Computed values

Formula  Space group  System  Method  Remark  Result  expt.
KF  Pm-3m  -  HSE06  -  theoretical widest gap near the Fermi level 8.569 eV; theoretical gap between filled and empty levels 8.569 eV  KF (rock salt, Fm-3m): band gap = 10.8 eV (mostly low-temperature values)
intermetallic Ti3CuZn2  P4/mmm, No. 123  -  PBEsol  -  energy of formation -0.16 eV per atom  -
Zn4STe3  P1, No. 1  neutral S-site vacancy (V_S), supercell size: 32 atoms  r²SCAN+D3(BJ)  -  theoretical widest gap near the Fermi level 1.781 eV; theoretical gap between filled and empty levels 1.781 eV  -
intermetallic Ru3IrNiAl5  P4mm, No. 99  Cu incorporated on the Ni sublattice (Cu_Ni), sublattice concentration 1/4  r²SCAN+rVV10  -  substitution energy 0.54 eV  -
intermetallic CuAu5Sn4  -  slab cut parallel to the (110) plane, around 12 angstroms thick, outermost tin swapped out for silicon  PBEsol  -  work function 4.61 eV  -
PbSn2ZnSe3S  P1, No. 1  -  PBEsol  -  lattice constant a 4.074 Å; lattice constant b 6.875 Å; lattice constant c 8.058 Å; density 6.136 g/cm³; mean distance to the nearest neighbour 2.580 Å; mean distance from S to its nearest neighbour 2.419 Å  -
barium zinc silicide (Ba3Zn4Si4)  Immm, No. 71  -  r2SCAN  -  lattice constant a 4.370 Å; lattice constant b 4.795 Å; lattice constant c 25.04 Å  -
L10 NiFe  -  Ga incorporated on the Fe sublattice (Ga_Fe), sublattice concentration 1/16  PBEsol  -  density of states within about 0.4 eV of the Fermi level 0.796 states/eV per atom; spin polarisation near the Fermi level -28.93 %; net spin moment of the cell 47.81 μB; largest spin moment on one atom 2.599 μB  -
intermetallic ZrIrFe  Imma, No. 74  -  PBEsol  -  theoretical band gap 0.00 eV  -
intermetallic Ba2Zn4In3Sn  C222, No. 21  Cu incorporated on the Zn sublattice (Cu_Zn) (site 2 of 3), sublattice concentration 1/12  HSE06  doubtful  substitution energy 0.41 eV  -
MAX-phase V2GaC  -  (10-10) surface, slab thickness = 12.6 Å  HISS  -  work function 3.77 eV  -
TaNbCN  P3m1, No. 156  (11-20) surface, slab thickness = 8.9 Å  r2SCAN  -  surface energy 2.84 J/m²  -
intermetallic NbMo  -  slab cut parallel to the (110) plane, around 9 angstroms thick, outermost niobium swapped out for tungsten  WC  doubtful  density of states within about 0.2 eV of the Fermi level 0.669 states/eV per atom  -
orpiment (arsenic(III) sulfide)  P21/c, No. 14  Br incorporated on the S sublattice (Br_S) (site 1 of 3), sublattice concentration 1/24  HSE06+D3(BJ)  -  theoretical widest gap near the Fermi level 1.706 eV; theoretical gap between filled and empty levels 0.000 eV  undoped As2S3 (monoclinic alpha (orpiment), P21/c): band gap = 2.7 eV (optical absorption)
GaAl4PAs4  Imm2  (100) surface, 4.0 Å film  PBEsol  -  surface energy 0.67 J/m²  -
Mn4AuC2As  P-6m2, No. 187  Fe incorporated on the Mn sublattice (Fe_Mn) (site 1 of 2), sublattice concentration 1/16  HSE06  -  density of states within about 0.4 eV of the Fermi level 0.346 states/eV per atom; spin polarisation near the Fermi level -14.53 %; net spin moment of the cell 46.33 μB; largest spin moment on one atom 3.182 μB  -
intermetallic VCu2  I4/mmm, No. 139  (100) surface, slab thickness = 8.8 Å  r2SCAN  -  surface energy 2.13 J/m²  -
Sc4SbTeS2  P2/m  -  HSE06  -  volume 21.0 Å³ per atom  -
In2Ga2N3As  P3m1, No. 156  -  LDA  -  density of states within about 0.4 eV of the Fermi level 0.076 states/eV per atom  -
AgInSeTe  R3m, No. 160  (11-20) surface, slab thickness = 4.4 Å  BEEF-vdW  -  ionization potential 5.88 eV  -
ScWF6  Fm-3m  Ta substituting for W, 1 in 4  SCAN  doubtful: a missing or small moment may come from starting with too little spin, or none  density of states within about 0.4 eV of the Fermi level 0.917 states/eV per atom  -
Ti3NbGe5Si3  P2, No. 3  neutral Ge-site vacancy (V_Ge) (next to 5 Ge, 2 Nb and 3 Ti), vs. pure elements, 36 atoms/cell  r2SCAN  -  defect formation energy 1.48 eV  -
Pt4AgTe8  I-4m2  -  r2SCAN  -  lattice constant a 8.033 Å; lattice constant c 11.36 Å  -
Ba2MgAu3Zn4  P-4m2  Ag substituting for Mg, 1 in 4  r2SCAN  -  lattice constant a 4.490 Å; lattice constant c 11.38 Å; mean distance from the doped site to its 4 nearest neighbours 2.640 Å; change in volume per atom -0.435 %  -
GdBi  Fm-3m  (001) surface, 12.6 Å film  HSE06  doubtful  density of states within about 0.2 eV of the Fermi level 0.079 states/eV per atom; spin polarisation near the Fermi level 50.33 %  -
ZnIn2VO6  P1  Se substituting for O (site 3 of 6), 1 in 18  PBEsol  -  net spin moment of the cell 2.944 μB; largest spin moment on one atom 1.044 μB  -
strontium zinc gallium germanide (Sr2Zn3Ga4Ge)  P-4m2, No. 115  neutral interstitial O (O_i), supercell size: 30 atoms  PBEsol  -  density of states within about 0.4 eV of the Fermi level 0.306 states/eV per atom  -
intermetallic FePt5  P-62m, No. 189  (10-10) surface, slab thickness = 12.4 Å  HSE03  -  net moment 0.96 μB per atom  -
In5As3S3  Pm  neutral As vacancy (site 2 of 2), 33-atom cell, from the pure elements  r²SCAN+rVV10  -  defect formation energy 2.67 eV  -
scandium palladium antimonide (ScPd5Sb)  P4/mmm, No. 123  -  PBEsol  -  density of states within about 0.4 eV of the Fermi level 0.231 states/eV per atom  -
CuInS2  Pnma  (110) surface, 9.2 Å film  r²SCAN+D3(BJ)  -  ionization potential 5.69 eV  CuInS2 (I-42d): ionisation energy = 5.05 eV
CuGaW2O8  C2/c  Zn substituting for Ga, 1 in 4  PBEsol  -  theoretical widest gap near the Fermi level 0.904 eV; theoretical gap between filled and empty levels 0.000 eV  -